{"compound": "FeGeH₆O₆", "space_group": "P1, No. 1", "method": "PBE", "V/N [Å^3/atom]": 7.8}
{"compound": "mixed-valence perovskite AuCl₃Cs", "method": "HSE06+D3", "V/N [Å^3/atom]": 29.6, "measured": "volume 30.49 Å³/atom (diffraction)"}
{"compound": "CePt", "space_group": "Cmcm", "method": "r2SCAN+D3", "V/N [Å^3/atom]": 23.6, "measured": "volume 23.78 Å³/atom (diffraction)"}
{"compound": "AsNb₂Rb₃Se₁₁", "space_group": "Cc, No. 9", "method": "MS2", "V/N [Å^3/atom]": 30.2, "measured": "volume 29.12 Å³/atom (diffraction)"}
{"compound": "Mo₄O₁₅Y₂", "space_group": "P2₁/c, No. 14", "method": "r2SCANh", "V/N [Å^3/atom]": 15.8, "measured": "volume 15.79 Å³/atom (293 K, diffraction)"}
{"compound": "orthorhombic zinc monoantimonide", "space_group": "Pbca, No. 61", "method": "PBEsol", "V/N [Å^3/atom]": 23.8, "measured": "volume 24.41 Å³/atom (diffraction)"}
{"compound": "Tl2Cu2SnS4", "space_group": "Ibam", "method": "optB86b-vdW", "V/N [Å^3/atom]": 22.6, "measured": "volume 22.58 Å³/atom (175 K, diffraction)"}
{"compound": "Heusler Ru2HfSn", "space_group": "Fm-3m", "method": "r2SCAN+D3", "V/N [Å^3/atom]": 16.2}